Computed values

CdZn2Se3 (P3m1)
functional: PBE
lattice parameter a: 4.149 angstrom
c-axis lattice parameter: 10.24 angstrom

monoclinic calcium metavanadate (CaV2O6) (C2/m, monoclinic), (110) facet, d_slab = 13.7 Å
functional: PBE
remark: doubtful: it includes the strain energy of another functional's geometry
specific surface energy: 0.4 J/m^2

tetragonal Ga3P2As(100) slab (I-4m2, tetragonal), d_slab = 7.8 Å
functional: HSE06@PBE
valence band maximum below the vacuum level: 5.6 eV

CaY2Se4 (P2/m)
functional: PBEsol
K0: 45 GPa

hexagonal vanadium mononitride (VN) (P63mc, hexagonal), (11-20) facet, d_slab = 7.4 Å
functional: BLYP
work function Φ: 3.6 eV
experiment: VN (Fm-3m): work function = 3.56 eV

RuSi2 (Fm-3m)
functional: PBEsol
near-Fermi-level density of states (DOS, window half-width ≈ 0.4 eV): 0.634 states/eV per atom

rhombohedral SnZnSeTe (R3m, rhombohedral), neutral vacancy on the Zn sublattice, 28-atom supercell, elemental reference states
functional: PBE+D3(BJ)
formation energy E_f: 0.7 eV

ThRhGa (P-62m), Zr substituting for Th, 16.7% Zr
functional: r2SCAN
near-Fermi-level density of states (DOS, window half-width ≈ 0.4 eV): 0.630 states/eV per atom

monoclinic HfO2 (P21/c), (010) surface, 7.8 Å film
functional: PBEsol
specific surface energy: 2.7 J/m^2

trigonal CdPbSeTe (P3m1, trigonal)
functional: PBEsol
mean atomic volume: 36 A^3/atom

ZnSiCS, (11-20)-oriented film, approximately 8 Å thick, indexed in the ordered unit cell, with Se on the outermost S sites
functional: PBEsol
calculated band gap: 0.8 eV

monoclinic SnPbSi3Ge5 (Cm, monoclinic)
functional: PBE
mean atomic volume: 25 A^3/atom

RuVO4 (P21/c)
functional: PBEsol
mean atomic volume: 9 A^3/atom

AuBr (P42/ncm), sheet, 4 layers
functional: PET-OMAD-S+D3(BJ) (machine-learned potential)
cleavage energy: 0.5 J/m^2

CdZnTe2 (I-42d), (110) surface, 4.4 Å film
functional: PBEsol
specific surface energy: 0.3 J/m^2

rhombohedral trinickel disulfide(0001) slab, d_slab = 4.8 Å
functional: r2SCAN
specific surface energy: 1.4 J/m^2

tetragonal ordered In0.5Al0.5P(100) slab (P-4m2, tetragonal), d_slab = 10.0 Å
functional: optB86b-vdW
valence band maximum below the vacuum level: 5.4 eV

lead(II) selenide (PbSe), (110)-oriented film, slab thickness of about 13 Å
functional: r2SCAN+rVV10
valence band maximum below the vacuum level: 4.9 eV

orthorhombic Cd2HgZnS4 (Amm2, orthorhombic)
functional: Stillinger-Weber (force field)
mean atomic volume: 24 A^3/atom

TiSi2-type titanium digermanide
functional: PET-OMAD-S (machine-learned potential)
mean atomic volume: 15 A^3/atom
experiment: volume = 15.97 Å³/atom (diffraction)

rucklidgeite (PbBi2Te4) (R-3m), sheet, 1 layer
functional: PET-OMat-S (machine-learned potential)
remark: doubtful: it includes the strain energy of another functional's geometry
formation energy from the elements: -0.3 eV per atom

W2MoSi6 (C222), (001) surface, 13.2 Å film
functional: PBE
work function Φ: 4.4 eV

trigonal TlAlPAs(11-20) slab (P3m1, trigonal), d_slab = 8.2 Å
functional: r2SCAN
average nearest-neighbour interatomic distance: 2.439 angstrom
geometric slab thickness excluding atomic radii: 7.186 angstrom
smallest interatomic separation: 2.323 angstrom

InSbTe3, sheet
functional: PBEsol
remark: doubtful
electron affinity (EA): 5.0 eV